Computed values

With DFT (LDA), we obtain for RuLi2Sb2 (Cmcm) a volume of 20.6 Å³/atom.
In the lab, CaCd2Sb2 (P-3m1) shows a volume of 28.44 Å³/atom (diffraction). With r2SCAN+rVV10, we obtain for CaCd2Sb2 (C2/m) a volume of 28.4 Å³/atom.
In the lab, Pd (Fm-3m) shows a volume of 14.75 Å³/atom (diffraction). With PET-OMat-S (machine-learned potential), we obtain for hcp Pd (P63/mmc) a volume of 15.4 Å³/atom.
Calculations on ordered MoAs0.5P0.5 (Pmn21) with SevenNet-0 (machine-learned potential) yield a volume of 15.9 Å³/atom.
In the lab, CdS (F-43m) shows a volume of 24.81 Å³/atom (diffraction). With DFT-PBEsol, we obtain for rock-salt CdS (Fm-3m) a volume of 19.6 Å³/atom.
Experimentally, SiO2 (P3221) has a volume of 12.55 Å³/atom (diffraction). Calculations on silicon dioxide (Pna21) with rigid-ion Morse (force field) (remark: doubtful) yield a volume of 15.1 Å³/atom.
In the lab, AlNi (Pm-3m) shows a volume of 11.96 Å³/atom (diffraction). With DFT-PBE, we obtain for AlNi (C2/m) a volume of 12.4 Å³/atom.
In the lab, MgTiO3 (R-3) shows a volume of 10.26 Å³/atom (diffraction). Calculations on geikielite (magnesium metatitanate) (R-3) with MACE-MPA-0 (machine-learned potential) yield a volume of 10.6 Å³/atom.
Calculations on Ag3Ti (Imm2) with PET-MAD-S 1.6 (machine-learned potential) yield a volume of 17.0 Å³/atom.
With DFT-PBE, we obtain for BiPb2SbS6 (C2/m) a volume of 26.5 Å³/atom.
Calculations on NiPdSi2 (P21/m) with PET-OMat-S (machine-learned potential) yield a volume of 13.6 Å³/atom.
Calculations on InSb3Se2Te4 (Cm) with DFT-PBE yield a volume of 32.6 Å³/atom.
With PET-OMat-S (machine-learned potential), we obtain for SnGe (C2/m) a volume of 23.9 Å³/atom.
With MACE-MPA-0 (machine-learned potential), we obtain for ordered CaHf0.75Zr0.25S3 (Pm) a volume of 21.8 Å³/atom.
With PET-OMat-S (machine-learned potential), we obtain for Al8CuRhPtCo (Cmmm) a volume of 16.6 Å³/atom.
With DFT-PBE, we obtain for Ta2ZrC3 (Immm) a volume of 11.7 Å³/atom.
Calculations on Ga5N2As3 (C2) with MACE-MPA-0 (machine-learned potential) yield a volume of 18.3 Å³/atom.
Calculations on HfZnCu2Se4 (C2) with DFT-PBE yield a volume of 23.8 Å³/atom.
When SnO (P4/nmm) is measured, the volume is 18.13 Å³/atom (296 K, diffraction). Calculations on tetragonal stannous oxide with PBE+D3(BJ) yield a volume of 17.3 Å³/atom.
With r2SCAN+D3(BJ), we obtain for CdPSe3 (R-3) a volume of 24.7 Å³/atom.
When CaCl2 (Pnnm) is measured, the volume is 28.09 Å³/atom (diffraction). Calculations on calcium chloride (P-3m1) with r2SCAN+rVV10 yield a volume of 27.6 Å³/atom.
In experiments on Ni3Te2 (P21/m), the volume is 17.41 Å³/atom (diffraction). With MACE-MPA-0 (machine-learned potential), we obtain for Ni3Te2 (P21/m) a volume of 17.5 Å³/atom.
With SevenNet-0 (machine-learned potential), we obtain for SiSbAsO7 (P63) a volume of 14.4 Å³/atom.
When IrO2 (P42/mnm) is measured, the volume is 10.68 Å³/atom (diffraction). With MACE-MPA-0 (machine-learned potential), we obtain for iridium dioxide (P42/mnm) a volume of 11.1 Å³/atom.